Computed values

SiWO4 in Cmmm by RPBE -> volume 9.8 Å³ per atom
RuCoAl2 in Fm-3m by PET-OMat-S (machine-learned potential) -> volume 12.6 Å³ per atom
GeSi2N4 in P21/m, -3.6% biaxial strain in the (001) plane by PET-MAD-S 1.6 (machine-learned potential) -> volume 10.5 Å³ per atom
L12 TiPd3 by LDA -> volume 14.1 Å³ per atom [observed: volume 13.94 Å³/atom (diffraction)]
CoIrGeSi in Pmn21 by LDA -> volume 13.3 Å³ per atom
AgSnF6 in P-1 by PBE -> volume 16.4 Å³ per atom [observed: volume 14.73 Å³/atom (diffraction)]
Mg2CdZnO4 in P4/mmm, biaxial ε∥ = +1.5%, (001) plane by PBEsol -> volume 10.8 Å³ per atom
Ba2HgAl2O6 in R-3m by PBE+D3 -> volume 17.2 Å³ per atom
Pt6Ge2Si in P-6, biaxial ε∥ = -0.8%, (11-20) plane by MACE-MPA-0 (machine-learned potential) -> volume 15.5 Å³ per atom
Ta2AsP in P-6m2 by PBEsol -> volume 16.2 Å³ per atom
Cd2AgSn2 in I41/amd by PBEsol -> volume 24.0 Å³ per atom
In3NAs2 in Imm2, biaxial ε∥ = +1%, (001) plane by PBEsol -> volume 23.3 Å³ per atom
AlB2-type MoB2, biaxial ε∥ = -2%, (0001) plane by PET-OMAD-S (machine-learned potential) -> volume 8.5 Å³ per atom [observed: unstrained MoB2 (P6/mmm): volume 8.27 Å³/atom (diffraction)]
LaFeO3 in P-3m1 by PET-OMat-S (machine-learned potential) -> volume 13.5 Å³ per atom [observed: LaFeO3 (Pnma): volume 12.10 Å³/atom (50 K, diffraction)]
InGaO3 in R32, biaxial ε∥ = +2.4%, (0001) plane by PET-OMat-S (machine-learned potential) -> volume 12.0 Å³ per atom [observed: unstrained InGaO3 (P63/mmc): volume 11.42 Å³/atom (diffraction)]
Hf2TiGeO8 in P2, -0.75% axial strain in the [001] direction by PBEsol -> volume 12.5 Å³ per atom